LuSH (space group P-6m2, No. 187), on the lattice of YSH by HSE06 -> theoretical band-gap energy 2.32 eV
AlGa2BN4 (space group P-42m, No. 111), +1.5% biaxial strain in the (001) plane by HSE06 -> theoretical band-gap energy 4.20 eV
ZnCd3S4 (space group Pmm2, No. 25) by DD-r²SCANH+SOC -> theoretical band-gap energy 2.77 eV
Ag2SrBaP2 (space group P-3m1, No. 164), -3.6% biaxial strain in the (0001) plane, other dimensions held by PBEsol+SOC -> theoretical band-gap energy 0.00 eV
NaLa2NbO6 (space group R3) by evGW0@PBEsol -> theoretical band-gap energy 6.21 eV
Cu2Ta (space group P6_3/mmc, No. 194) by HISS+SOC -> theoretical band-gap energy 0.00 eV
Al3Ga2N5 (space group R3m, No. 160) by HSE06 -> theoretical band-gap energy 4.00 eV; vs experiment: Al0.6Ga0.4N (alloy, wurtzite, P63mc): band gap 4.72 eV (film, 295 K, optical transmission)
Ga3Sc2N5 (space group Imm2, No. 44) by TPSSh -> theoretical band-gap energy 3.23 eV
InAuZr (space group F-43m, No. 216) by evGW0@r²SCAN -> theoretical band-gap energy 0.67 eV
SnRbS2F (space group P2_1/m, No. 11) by GW (G₀W₀@r²SCAN) -> theoretical band-gap energy 3.74 eV
FeSi-type AlPt, +1.6% biaxial strain in the (111) plane, other dimensions held by HSE06 -> theoretical band-gap energy 0.00 eV; vs experiment: unstrained AlPt (P213): band gap 0 eV (a metal, no gap)
Cs2Ga2BiAsO (space group Cm) by SCAN+rVV10 -> theoretical band-gap energy 0.52 eV
ScO2 (scandium dioxide) (space group C2/m, No. 12), +1.5% uniaxial strain along [100] by r²SCAN0 -> theoretical band-gap energy 6.34 eV
AuTiZr2N (space group P4/mmm, No. 123), on the lattice of Zr2VAuN by HSE06 -> theoretical band-gap energy 0.00 eV
W4SeTe7 (space group Cm, No. 8), -1.6% uniaxial strain along [001] by HSE06 -> theoretical band-gap energy 1.22 eV
Pt4Ti2HfSb4 (space group I-42m, No. 121) by LDA -> theoretical band-gap energy 0.76 eV
PtTiNb2S8 (space group P3m1), +2.4% biaxial strain in the (0001) plane by LDA -> theoretical band-gap energy 0.00 eV
Ga2AuAgSe4 (space group I-4, No. 82) by r²SCAN+D3(BJ) -> theoretical band-gap energy 0.29 eV
Al2NP (space group R3m, No. 160), at 7.5 GPa by r²SCAN -> theoretical band-gap energy 0.00 eV
MoW2Ta (space group Immm, No. 71), at 8 GPa by HSE06 -> theoretical band-gap energy 0.00 eV
Cd2PbRb2Se4 (space group C2/m, No. 12) by HISS -> theoretical band-gap energy 2.32 eV
AlGaN2 (space group C2/m, No. 12) by r²SCAN -> theoretical band-gap energy 2.77 eV
ScAg4Al (space group F-43m) by r²SCAN -> theoretical band-gap energy 0.00 eV
GaV3O6 (space group R3, No. 146), on the lattice of ScV3O6 by PBEsol -> theoretical band-gap energy 0.00 eV